When cubic BaSrMgTeO$_6$ (space group F-43m, no. 216) is calculated with derived from diffusion Monte Carlo on cohesion (with LDA's fixed nodes) and from the RPA on formation and cohesion (on r²SCAN's orbitals), the RPA underbinding in the cohesive energy is 0.04 eV/atom. When CaNi4In6 (space group I-42m) is calculated with the RPA on formation and cohesion (on r²SCAN's orbitals) (remark: from fcc In), the RPA formation energy is -0.27 eV/atom. When CsCu2P (space group I41/amd) is calculated with HSE, the calculated electronic band gap is 1.8 eV. When Mo5Ge3 (space group I4/mcm) is calculated with r²SCAN, the mass per unit volume is 9.64 g/cc, the E$_{compound}$ − E$_{competing}$ phases is 47 meV/atom, the E$_{coh}$ is 5.08 eV/atom and the electronic density of states at the Fermi level N(E$_F$) is 0.53 per eV per atom. We ran r²SCAN on the (102) tetragonal Fe$_3$Rh surface (space group P4/mmm, no. 123) and found that its electron work function is 4.7 eV. When rhombohedral CuFeO$_3$ (space group R-3, no. 148) is calculated with r²SCAN, the shear modulus G is 81 GPa and the modulus of elasticity in tension is 216 GPa. When 2H-carborundum is calculated with diffusion Monte Carlo on cohesion (with LDA's fixed nodes), the E$_{coh}$ (DMC) is 6.48 eV/atom. When SiC (F-43m) is measured, the cohesive energy is 6.48 eV per atom (with the zero-point energy taken out). When hexagonal LaZnIn (space group P6$_3$/mmc, no. 194) is calculated with r²SCAN, the V/N is 26 Å^3/atom. When tetragonal AlAsO$_4$ (aluminum orthoarsenate) (space group I-4, no. 82) is calculated with diffusion Monte Carlo on cohesion (with LDA's fixed nodes, against r²SCAN), the diffusion Monte Carlo correction to the cohesive energy is 0.05 eV/atom. When the (110) tetragonal Ga$_2$SiTe surface (space group I-42d, no. 122) is calculated with r²SCAN, the surface energy γ is 0.7 J/m2. When tetragonal Fe$_8$Al (space group I4/mmm, no. 139) is calculated with r²SCAN, the net magnetization is 2.3 μB per atom. When tetragonal Cd$_2$OTe (space group I-42d, no. 122) is calculated with r²SCAN+rVV10, the shear modulus G is 14 GPa and the modulus of elasticity in tension is 39 GPa.